Computed values

cubic SrTiO₃, +1% biaxial strain in the (111) plane; RPBE; volume 13 Å³/atom; vs measured: unstrained SrTiO3 (Pm-3m): volume 11.91 Å³/atom (diffraction)
PbAl₇ in No. 123; BLYP; volume 21 Å³/atom
SnGe2Si5 in P3m1, +1.6% biaxial strain in the (0001) plane; GFN1-xTB (tight binding); volume 24 Å³/atom
Ge3N4 in I-43d; DFT (PBE); volume 12 Å³/atom
VWSi₂ in No. 47; PET-MAD-S 1.6 (machine-learned potential); volume 13 Å³/atom
ZnCu₂ in No. 139; PET-OMat-S (machine-learned potential); volume 13 Å³/atom
GaI₃O₉ in No. 173; MACE-MPA-0 (machine-learned potential); volume 15 Å³/atom; vs measured: volume 14.56 Å³/atom (290 K, diffraction)
K₃PCl₆ in No. 225; DFT (LDA); volume 27 Å³/atom